DFT results

La2MgO6Si (I4/m, tetragonal), -2.4% biaxial strain parallel to (001)
functional: DFT-PBEsol
lowest q = 0 optical phonon frequency ν_opt (minus sign if imaginary): 84.44 cm⁻¹
average ε∞: 4.764
static refractive index n(0) averaged over directions: 2.183
linear birefringence (e-ray index minus o-ray index): 0.058

Au2Ni (I4/mmm, tetragonal)
functional: DFT-PBEsol
heat of formation: 0.05 eV atom⁻¹

BeHg3S2Se2 (Fmm2, orthorhombic), -1% biaxial strain parallel to (001)
functional: SevenNet-0+D3(BJ) (machine-learned potential)
lowest q = 0 optical phonon frequency ν_opt (minus sign if imaginary): 21.29 cm⁻¹

MoV2N (C2/m)
functional: DFT (LDA)
electronic DOS in a window of about ±0.2 eV centered on the Fermi energy: 0.766 states/eV per atom
⟨vF⟩: 3.562 10⁵ m/s

KTe2Y (P-3m1, trigonal)
functional: hybrid DFT (HSE06)
calculated minimum direct energy gap: 2.631 eV

Cl3H4NSn (R3, rhombohedral), at p = 4.5 GPa
functional: DFT (LDA)
remark: without LO-TO splitting
highest-frequency Γ mode without LO–TO splitting: 3269 cm⁻¹

Bi4CsKMg4Rb2 (I4mm, tetragonal)
functional: DFT (r2SCAN)
remark: without LO-TO splitting
highest-frequency Γ mode without LO–TO splitting: 246 cm⁻¹

P4SiTl2Zn (I-42m, tetragonal)
functional: WC
bulk elastic modulus: 66 GPa

stannite Cu2CdSnS4 (I-42m)
functional: PET-MAD-S 1.6 (machine-learned potential)
cell volume per atom: 21.2 Å³ per atom

AgCa (Cmcm, orthorhombic), constrained to the YAg lattice
functional: DFT (r2SCAN)
electronic DOS in a window of about ±0.2 eV centered on the Fermi energy: 0.549 states/eV per atom
⟨vF⟩: 5.587 10⁵ m/s
Drude ħω_p (rms average over x, y and z): 5.128 eV
direction-averaged resistivity scaling figure of merit (ρ0λ): 12.62 10⁻¹⁶ Ω m²

AlInN6Sc4 (P3m1, trigonal)
functional: DFT-PBEsol
Debye characteristic temperature from elastic data: 786.9 K

Ba2MgS2I2 (I4/mmm)
functional: DFT-PBEsol
remark: without LO-TO splitting
highest-frequency Γ mode without LO–TO splitting: 362 cm⁻¹

CsLuS2 (P6_3/mmc, hexagonal)
functional: hybrid DFT (HSE06)
cell volume per atom: 28.0 Å³ per atom

AgNTi2Zr (P4/mmm, tetragonal), +2% uniaxial deformation along [110]
functional: hybrid DFT (HSE06)
electronic DOS in a window of about ±0.2 eV centered on the Fermi energy: 0.455 states/eV per atom
energy relative to the unstrained structure: 4.718 meV per atom
uniaxial normal stress (compression negative): 5.175 GPa

Ba3Lu4O9 (R3, rhombohedral)
functional: DFT (r2SCAN)
cell volume per atom: 16.1 Å³ per atom
observed: volume 16.24 Å³/atom (diffraction)

ordered Ga0.25Al0.75Sb (P-4m2, tetragonal)
functional: sX-LDA
calculated minimum direct energy gap: 1.185 eV

Ge3Bi2S6 (R3m)
functional: rVV10
heat of formation: -0.39 eV atom⁻¹

CGeSn2 (P-4m2, tetragonal)
functional: DFT (LDA)
cell volume per atom: 20.6 Å³ per atom

θ-Al2O3 (C2/m), -1% biaxial strain in the (001) plane
functional: r2SCAN+D4
calculated minimum direct energy gap: 6.020 eV
observed: unstrained Al2O3 (R-3c): band gap 8.8 eV

Ba2NPtZn (P4/mmm, tetragonal)
functional: BEEF-vdW
cell volume per atom: 26.7 Å³ per atom

BaSSe3Sr5Te2 (Cm, monoclinic), -2.4% uniaxial deformation along [100]
functional: SevenNet-0 (machine-learned potential)
remark: without LO-TO splitting
highest-frequency Γ mode without LO–TO splitting: 181 cm⁻¹

GeTiV (Pmmn, orthorhombic)
functional: hybrid DFT (HSE06)
calculated Eg: 0.00 eV

Cd3S2Se (Pmn21)
functional: LAK
calculated Eg: 1.52 eV

CuN2P (I-42d, tetragonal), +0.8% uniaxial deformation along [001]
functional: PET-OMat-S (machine-learned potential)
energy relative to the unstrained structure: 0.364 meV per atom
uniaxial normal stress (compression negative): 1.507 GPa

B6Ti2Zr (R-3m, rhombohedral)
functional: PET-OMat-S (machine-learned potential)
cell volume per atom: 9.2 Å³ per atom

Al3Ca3CoCu2Sr3 (Cm, monoclinic), at p = 1 GPa
functional: r2SCAN+rVV10
calculated Eg: 0.00 eV

Cd5Sn3Se8 (R-3m), -3% biaxial strain in the (0001) plane
functional: optPBE-vdW
electronic DOS in a window of about ±0.4 eV centered on the Fermi energy: 0.159 states/eV per atom
energy relative to the unstrained structure: 13.04 meV per atom
average in-plane stress (tensile positive): -2.689 GPa

Ga2O4Zn spinel, -0.5% uniaxial deformation along [111]
functional: DFT (r2SCAN)
remark: without LO-TO splitting
highest-frequency Γ mode without LO–TO splitting: 712 cm⁻¹
observed: unstrained Ga2O4Zn (Fd-3m): highest zone-centre phonon 706 cm⁻¹ (powder, Raman)

CaIrO6Rh (P312, trigonal), constrained to the BaIrRhO6 lattice
functional: MS-PBEl
electronic DOS in a window of about ±0.2 eV centered on the Fermi energy: 0.575 states/eV per atom
spin polarization around the Fermi energy: 68.58 %
maximum site-projected spin moment: 0.862 μB

Ag2MgSiO4 (C2/m)
functional: DFT-PBEsol
calculated minimum direct energy gap: 1.498 eV

H6Li2MgZn (R3, rhombohedral), at p = 3 GPa
functional: hybrid DFT (HSE06)
calculated Eg: 3.76 eV

Ag2AlBO4 (I-4)
functional: vdW-DF3-opt2
cell volume per atom: 11.0 Å³ per atom